First-principles data

DFT (r2SCAN) gives rhombohedral titanium molybdenum nitride (Ti₃MoN₄) [R-3m, #166] (+3% biaxial strain in the (0001) plane, other dimensions held) a mean nearest-neighbour distance of 2.158 Å, a shortest bond length from Ti to its first coordination sphere of 2.140 Å and a first-shell Ti bond distance (max.) of 2.172 Å.
HLE17 predicts that monoclinic niobium manganese selenide (Nb₂MnSe₄) [C2/m, #12] (spins ferromagnetic) has a mean density of states in a window of roughly ±0.4 eV centred on E_F of 0.380 states/eV per atom, an electron spin polarization in an energy window around E_F of 18.38 % and a largest local spin magnetic moment μ_spin of 4.322 μ_B.
mBEEF predicts that RuCu3Al6 [P3m1] has a calculated E_g of 0.00 eV.
SOGGA gives Hg3Zn5S5Se3 [P3m1] (+1% biaxial strain in the (0001) plane, other dimensions held) a strain-induced change in total energy of 1.735 meV atom⁻¹ and a direction-averaged in-plane stress σ_ip (positive for tension) of 1.369 GPa.
DFT (r2SCAN) gives NaSbO3 [Cmcm] (+2% uniaxial strain along [010]) a first-shell Sb bond distance (max.) of 2.002 Å and a mean transverse normal strain of -0.401 %.
RPA@r²SCAN gives vanadium aluminum carbide MAX phase [P6₃/mmc, #194] an E_f of -0.54 eV/atom. Experimentally, it has a formation enthalpy of -188 kJ/mol (give or take 0.037, at 298 K, from a reaction's equilibrium temperature).
rVV10 gives C9H8BrNO [P-1] (remark: doubtful) an average electron effective mass of 2.68 m0.
PET-OMat-S (machine-learned potential) gives tetragonal sodium nickel aluminum selenide (NaNi₂AlSe₄) [I-42m, #121] an E_f of -0.50 eV/atom.
DFT (r2SCAN) predicts that cubic thallium vanadium nitride (TlVN₂) [Fd-3m, #227] (remark: without LO-TO splitting) has a highest-frequency Γ mode without LO–TO splitting of 1084 1/cm.
DFT (r2SCAN) gives tetragonal barium hafnium tantalum oxide (Ba₂HfTaO₆) [P4/mmm, #123] (-1% biaxial strain in the (110) plane) an average volume per atom of 13.9 Å³/atom.
HSE06+D3 predicts that C5FeO5 [C2/c] (at 3 GPa) has a lattice parameter along the a axis of 11.09 Å, a lattice constant b of 6.383 Å, a c of 8.720 Å, a theoretical density of 2.224 g/cm^3, a mean nearest-neighbour distance of 1.200 Å and a shortest bond length from C to its first coordination sphere of 1.140 Å. In experiments on C5FeO5 (C2/c), a = 11.71, b = 6.8, c = 9.28 Å (X-ray diffraction, on the paper's own axes).
DFT (r2SCAN) predicts that moganite (silica) (+3% uniaxial strain along [100]) has a first-shell O bond distance (max.) of 1.623 Å and a mean transverse normal strain of -0.074 %.
PBEsol+DMFT predicts that YRu [P63/mmc] has a largest screened d-shell local moment in the paramagnetic phase of 0.038 μ_B, an instantaneous d-shell moment (maximum over sites) of 1.466 μ_B and a mass enhancement m*/m of 1.089.
DFT (PBEsol) gives Y6Ir4AgAu [I4/mmm] (on the lattice of Y6Cu4AgAu) a stiffness matrix element C33 of 141.2 GPa, a stiffness matrix element C44 of 42.97 GPa, a Poisson's ratio ν_H in the Hill approximation of 0.341, a longitudinal acoustic velocity (polycrystalline average) of 3.814 km s⁻¹, a polycrystalline shear wave velocity of 1.872 km s⁻¹ and a θ_D^el of 227.0 K.
DFT (r2SCAN) gives monoclinic indium iron gallium fluoride (InFeGaF₆) [C2, #5] (spins up-down-up-down) a largest local spin magnetic moment μ_spin of 3.465 μ_B and an energy relative to the FM-initialized state of -0.068 meV per Fe atom.
hybrid DFT (HSE06) predicts that TbMnSb2 [P4/nmm] (+1.2% biaxial strain in the (001) plane) has a calculated E_g of 0.00 eV.